Calculations on Ag8Si (space group I4/mmm) with PET-OMAD-S (machine-learned potential) yield a mean atomic volume of 16.4 Å^3/atom.
With r2SCAN meta-GGA, we obtain for Al3NP2 (space group P3m1) a mean atomic volume of 16.8 Å^3/atom.
With HSE06+D3, we obtain for CH4N2Se (space group P4/nmm) (at p = 0.5 GPa) a mean atomic volume of 11.9 Å^3/atom.
With LAK, we obtain for AsFeNi5 (space group P4/mmm) (at p = 7.5 GPa) a mean atomic volume of 12.0 Å^3/atom.
With DFT (PBEsol), we obtain for AsCaF (space group Cmcm) a mean atomic volume of 17.8 Å^3/atom.
Calculations on CrRh3 (space group Pm-3m) (spins tetrahedral) with r2SCAN meta-GGA (remark: doubtful) yield a mean atomic volume of 13.5 Å^3/atom.
With r2SCAN+SOC, we obtain for Ag2MgSe4Sn (space group I-4) a mean atomic volume of 27.4 Å^3/atom.
Calculations on CsAcTe2 (space group P63/mmc) with r2SCAN+rVV10 yield a mean atomic volume of 45.7 Å^3/atom.
With r2SCAN+D3(BJ)-ATM, we obtain for Au3Ag7 (space group C2/m) a mean atomic volume of 17.1 Å^3/atom.
Calculations on Co2Cu3In5 (space group P3m1) (at p = 4 GPa) with r2SCAN meta-GGA yield a mean atomic volume of 16.9 Å^3/atom.
Calculations on HgCr2O4 (mercury chromite) (space group I4_1/amd) (-2% biaxial strain parallel to (100)) with HSE06 hybrid DFT yield a mean atomic volume of 11.4 Å^3/atom. Measurements on unstrained HgCr2O4 (Fd-3m) find a volume of 11.53 Å³/atom (293 K, diffraction).
With PET-OMAD-S+D3(BJ) (machine-learned potential), we obtain for I2NbS (space group C2) (remark: doubtful: it relaxed to a cell whose proportions differ from the given one's by over 8%) a mean atomic volume of 28.0 Å^3/atom.
Calculations on Cd3Hg2ZnTe6 (space group P3m1) with DFT-LDA yield a mean atomic volume of 32.3 Å^3/atom.
With MACE-MPA-0 (machine-learned potential), we obtain for AlNiPtRu (space group F-43m) a mean atomic volume of 13.7 Å^3/atom.
Calculations on Al3Ge3Ir2Rh4 (space group Pmmm) with DFT (PBEsol) yield a mean atomic volume of 13.7 Å^3/atom.
With HSE06+D3, we obtain for S3Se3Sn2Ti (space group R3) a mean atomic volume of 24.1 Å^3/atom.